First-principles data

[r²SCAN] Sr2ScTaO6 (P4/mmm): calculated Eg (direct) = 1.888 eV
[GW (G0W0 from PBEsol)] ordered Ga₀.₇₅Al₀.₂₅N (#156): calculated Eg (direct) = 3.351 eV; vs observed: Ga0.75Al0.25N (alloy, P63mc): band gap 3.95 eV (film, 106 nm, 300 K, spectroscopic ellipsometry)
[HSE06@PBE] Mo₄SSe₃Te₄ (#6), [010] axis strained uniaxially by -0.8%: calculated Eg (direct) = 1.394 eV
[HSE06@PBE] α-Hg2MoO4 (C2/c), +1.6% uniaxial strain along [001]: calculated Eg (direct) = 2.698 eV
[LDA] GeSiO4 (P21/c), +2.4% biaxial strain in the (010) plane, other dimensions held: calculated Eg (direct) = 1.762 eV
[r²SCAN] HgGa₂S₄ (#40), (001) biaxial strain, ε = +2.4%: calculated Eg (direct) = 1.027 eV; vs observed: unstrained HgGa2S4 (I-4): smallest direct gap 2.85 eV (single crystal, 300 K, approximate, onset of direct transitions, Schottky barrier photosensitivity spectrum)
[GLLB-SC] InTe, sheet: calculated Eg (direct) = 2.352 eV
[HSE06@PBE] ZrMo₂O₈, isolated sheet: calculated Eg (direct) = 5.171 eV